Calculated properties

Compound  Space group  Case  Method  Remark  Result  experimental value
MgZn2O3  P3m1  P3m1 order with 33% unlike pairs  MACE-MPA-0 (machine-learned potential)  -  formation enthalpy -1.97 eV atom⁻¹  -
PbTaCSn  No. 156  -  DFT-PBE  -  electronic density of states near the Fermi level (within about 0.2 eV) 0.627 states/eV per atom; average vF 4.382 10⁵ m/s  -
GeSi2O6  C2  +1.5% uniaxial strain along [001], other dimensions held  HSE06@PBE  -  computed energy band gap 6.45 eV  -
Ge2Si  No. 119  biaxially strained by +2% in the (001) plane, cell otherwise fixed  MACE-MPA-0 (machine-learned potential)  -  lowest zone-centre optic mode frequency (negative when imaginary) 89.88 cm-1  -
Hf4TiCN4  No. 160  (0001) plane strained biaxially by -3%  DFT-PBEsol  -  out-of-plane strain normal to (0001) 2.428 %  -
Sn3Sb  Pmmm  -  AM05  doubtful  average vF 9.281 10⁵ m/s  -
V2WMoS8  Pmm2  +1.5% biaxial strain in the (010) plane, other dimensions held  DFT (LDA)  doubtful  electronic density of states near the Fermi level (within about 0.4 eV) 0.449 states/eV per atom  -
Na2Cu2TeO6  No. 12  -  r2SCAN+rVV10  -  total magnetic moment per atom 0.00 Bohr magnetons per atom  -
calcite-type InBO3  R-3c  -  DFT-PBEsol  -  formation enthalpy -2.10 eV atom⁻¹  -
CoPt3Al6  No. 156  (0001) plane strained biaxially by +2.4%  LAK  -  electronic density of states near the Fermi level (within about 0.2 eV) 0.338 states/eV per atom  -
MoW3Si8  C2/m  -  MACE-MPA-0 (machine-learned potential)  -  cell volume per atom 13.5 Å3/atom  -
MoZrSe4  No. 187  (0001) plane strained biaxially by +2%  DFT (LDA)  without LO-TO splitting  highest Γ-point phonon frequency 296 cm-1  -
Al3Au  No. 221  -  PET-OMat-S (machine-learned potential)  -  lowest zone-centre optic mode frequency (negative when imaginary) 72.57 cm-1  -
In3ScO6  R3  -  DFT-PBE  -  effective mass of electrons 0.25 m_0  -
W4SeTe7  P3m1  -3% uniaxial strain along [1-100]  rev-vdW-DF2  -  uniaxial stress (tension positive) -4.382 GPa  -
PbSi5C4Ge2  No. 146  -  MACE-MPA-0 (machine-learned potential)  without LO-TO splitting  highest Γ-point phonon frequency 572 cm-1  -
VMo3N4  No. 164  -  DFT-PBEsol  -  electronic density of states near the Fermi level (within about 0.2 eV) 0.414 states/eV per atom  -
Rb4NCl  No. 12  (001) plane strained biaxially by -2.4%  PET-OMat-S (machine-learned potential)  doubtful: it relaxed to a cell whose proportions differ from the given one's by over 8%  strain energy Es 1.060 meV/atom; ⟨σ∥⟩ (tension positive) -0.130 GPa  -
HfWO5  No. 107  -  PET-OMat-S+D3(BJ) (machine-learned potential)  -  cell volume per atom 19.6 Å3/atom  -
NaO3  No. 140  -  SevenNet-l3i5 (machine-learned potential)  without LO-TO splitting  highest Γ-point phonon frequency 1080 cm-1  -
RuCuAl12  No. 38  at a pressure of 2.5 GPa  DFT-PBEsol  -  unit-cell parameter a 8.736 Å; b-axis lattice constant 7.461 Å; cell parameter along the c axis 6.552 Å; D_calc 3.798 g/cc; average nearest-neighbor distance 2.539 Å; min. Ru–1NN distance 2.485 Å  -
InPbSi  No. 194  -  DFT (LDA)  -  cell volume per atom 23.0 Å3/atom  -
WSe3  P4/nmm  -  DFT-PBE  doubtful: it relaxed to a cell whose proportions differ from the given one's by over 8%  cell volume per atom 37.9 Å3/atom  -
YSc2N3  Immm  -  DFT-PBEsol  -  lowest zone-centre optic mode frequency (negative when imaginary) 148.0 cm-1  -
ZrSiC2  No. 160  -  r2SCAN+rVV10  doubtful: it includes the strain energy of another functional's geometry  formation enthalpy -0.09 eV atom⁻¹  -
Bi3SbTe6  No. 6  (001) plane strained biaxially by +1.5%  PBE+D3(BJ)  -  unit-cell parameter a 7.664 Å; b-axis lattice constant 4.420 Å; cell parameter along the c axis 10.24 Å; D_calc 7.484 g/cc; average nearest-neighbor distance 3.079 Å; min. Sb–1NN distance 2.993 Å  -
HfSn3O6  P4/mmm  -  optB88-vdW  -  cell volume per atom 14.1 Å3/atom  -
GaAl2B2N5  Cm  +2% uniaxial strain along [001], other dimensions held  DFT (LDA)  -  effective mass of electrons 0.41 m_0  -
NdLa  No. 166  (0001) plane strained biaxially by -0.75%  DFT-PBEsol  -  computed energy band gap 0.00 eV  -
bütschliite K2CaC2O6  -  uniaxial strain ε = +1.5% along [1-100]  HSE06@PBE  -  computed energy band gap 6.42 eV  -
In2Al5P7  No. 119  lattice fixed to that of In2Al5As7  DFT-PBEsol  -  average nearest-neighbor distance 2.489 Å; average distance from the P site to its 4 nearest neighbors 2.510 Å  -
LiCuO  I4/mmm  -  PBEsol+D3(BJ)  -  cell volume per atom 10.8 Å3/atom  volume 11.50 Å³/atom (diffraction)